DFT results

r²SCAN predicts that AlVO4 (space group P63mc) (remark: doubtful) has a reciprocal of the direction-averaged inverse hole effective mass of 2.023 m0.
PET-MAD-S 1.6 (machine-learned potential) predicts that CuPt-ordered InGaAs2 (space group R3m) (remark: without LO-TO splitting) has a highest Γ-point phonon frequency of 243 cm^-1.
PET-OMat-S (machine-learned potential) predicts that ZrSn2PtSe8 (space group C2/m) (+3% shear strain between [001] and [010]) has a ΔE vs. the undeformed cell of 0.967 meV per atom and a shear stress component of 0.399 GPa.
GW (G0W0@PBE) gives RuSe2 (space group Pa-3) (remark: doubtful: the gap is so narrow that the bands may be crossed or inverted) a theoretical lowest direct bandgap of 0.334 eV.
PBE+U predicts that TlMnZrF7 (space group Cmcm) has an atomic volume of 16 Å³/atom. When TlMnZrF7 (P21/m) is measured, the volume is 15.17 Å³/atom (293 K, diffraction).
PET-MAD-S 1.6 (machine-learned potential) gives Sr2MgGe2O7 (space group P-421m) (under uniaxial strain of +1% in the [001] direction) a ΔE vs. the undeformed cell of 0.506 meV per atom and a uniaxial stress (tension positive) of 1.112 GPa.
PBE0 gives Mn2P2S3Se3 (space group Cm) (-1.5% biaxial strain in the (001) plane) (remark: doubtful: the step to a band edge, which was taken from another method's bands, may not hold here) a theoretical lowest direct bandgap of 3.064 eV.
LDA predicts that Si5C3Ge2 (space group Imm2) (under uniaxial strain of +2% in the [001] direction) has an electronic density of states near the Fermi level (within about 0.2 eV) of 0.145 states/eV per atom.